- tetragonal ZnIn2SnAs4 [I-42m, #121]: HSE06 theoretical lowest direct bandgap 0.504 eV
- trigonal InAl2N3 [P3m1, #156], +2.25% (10-10) biaxial strain, out-of-plane dimension fixed: PET-OMat-S (machine-learned potential) energy difference ΔE with respect to the unstrained lattice 14.52 meV atom⁻¹, average in-plane stress (σxx + σyy)/2 (tensile > 0) 8.028 GPa
- cubic Hf3NbC4 [Pm-3m, #221], lattice fixed to that of Hf3ZrC4: HSE06 DOS within ~0.2 eV of EF 0.155 states/eV per atom
- trigonal Mg2In2S3Te2 [P-3m1, #164]: MACE-MPA-0+D3(BJ) (machine-learned potential) lowest optical phonon frequency at Γ (imaginary shown as negative) 22.71 cm⁻¹
- hexagonal SnSe [P63mc, #186]: LDA average volume per atom 27 Å^3/atom [experiment: SnSe (Fm-3m): volume = 27.27 Å³/atom (diffraction)]
- LuTi2Ga4 [I4/mmm], +1.2% uniaxial strain along [001]: HSE06 DOS within ~0.2 eV of EF 0.495 states/eV per atom
- InGa6P7 [R3m], -1% biaxial strain in the (0001) plane: r2SCAN (remark: without LO-TO splitting) top zone-centre optical mode 397 cm⁻¹
- Mn3GaC [Pm-3m]: PBEsol net spin moment 0.8 μ_B/atom [experiment: saturation moment per atom = 0.852 μB (cubic perovskite, ferromagnetic cubic phase)]
- Co4N [Pm-3m], +1% uniaxial strain along [111]: r2SCAN (remark: without LO-TO splitting) top zone-centre optical mode 668 cm⁻¹
- rhombohedral NaLi2BiI6 [R3, #146]: PET-OMat-S (machine-learned potential) formation energy from the elements -1.0 eV/atom
- rhombohedral ordered In0.6Ga0.4As0.2P0.8 [R3m, #160]: PET-MAD-S 1.6 (machine-learned potential) K0 66 GPa
- tetragonal PdAuIn2 [P4/mmm, #123]: PBEsol DOS within ~0.2 eV of EF 0.267 states/eV per atom, mean carrier speed at the Fermi energy 10.41 10⁵ m/s
- monoclinic ZnSn2C3N6 [C2/m, #12], at 16 GPa: HSE06 theoretical lowest direct bandgap 1.530 eV
- monoclinic MgCd2Zn3Se6 [Cm, #8]: PBEsol average volume per atom 25 Å^3/atom
- Na2Be2PAs [P-6m2]: HSE06 theoretical lowest direct bandgap 2.229 eV
- monoclinic NiRu3 [C2/m, #12]: r2SCAN DOS within ~0.2 eV of EF 1.135 states/eV per atom, mean carrier speed at the Fermi energy 4.042 10⁵ m/s
- trigonal GaB2P2Sb [P3m1, #156]: r2SCAN hole effective mass mh* harmonically averaged over directions 0.230 m_0
- orthorhombic MgIr3 [Imm2, #44]: SCAN average volume per atom 14 Å^3/atom
- rhombohedral Na2MnSnI6 [R3, #146]: HISS lowest optical phonon frequency at Γ (imaginary shown as negative) 37.46 cm⁻¹
- rhombohedral ordered Cd0.8Mg0.2S [R3m, #160]: HSE06 theoretical lowest direct bandgap 2.362 eV
- orthorhombic ordered Al0.75In0.25P0.25As0.25Sb0.5 [Amm2, #38]: PBEsol+D3(BJ)-ATM lowest optical phonon frequency at Γ (imaginary shown as negative) 45.62 cm⁻¹
- Ta2AlC MAX phase [P63/mmc, #194], +1.2% equibiaxial strain in (10-10): PET-OMAD-S (machine-learned potential) (remark: without LO-TO splitting) top zone-centre optical mode 673 cm⁻¹
- tetragonal ZrRuAg2 [P4/mmm, #123]: r2SCAN e-ph resistivity at 300 K (I ∥ ab) 16.96 μΩ-cm, 300 K lattice-scattering resistivity along c 12.91 μΩ-cm, electron-phonon coupling strength λ 0.085, electronic mean free path at T = 300 K 34.25 nm
- orthorhombic Gd2MnNi2 [Immm, #71]: HSE06 (remark: doubtful: it relaxed to a cell whose proportions differ from the given one's by over 8%) theoretical energy gap 0.0 eV
- rhombohedral ZnScAsSe [R3m, #160]: MVS hole effective mass mh* harmonically averaged over directions 1.606 m_0
- orthorhombic BaAl2Se2Te2 [Cccm, #66]: LDA (remark: doubtful: it includes the strain energy of another functional's geometry) formation energy from the elements -1.0 eV/atom
- tetragonal Mo2Ni [I4/mcm, #140], lattice fixed to that of Ta2Ni: PBEsol DOS within ~0.2 eV of EF 1.140 states/eV per atom
- NS [P21/c], at 1.5 GPa: HSE06+D3 (remark: doubtful: a label or description may not fit the structure that was computed) lowest optical phonon frequency at Γ (imaginary shown as negative) 84.95 cm⁻¹
- tetragonal Mg3Y4Al [P4/mmm, #123]: HSE06 lowest optical phonon frequency at Γ (imaginary shown as negative) 72.97 cm⁻¹
- monoclinic YScAl2N4 [C2/m, #12], +1.5% equibiaxial strain in (001): HSE06 theoretical energy gap 1.8 eV
- Ti4CN3 [Pmmm]: PBEsol lowest optical phonon frequency at Γ (imaginary shown as negative) 185.2 cm⁻¹, electron-phonon coupling strength λ 0.539, electronic mean free path at T = 300 K 5.471 nm
- orthorhombic Ti2W2CN [Imm2, #44]: HSE06 formation energy from the elements -0.6 eV/atom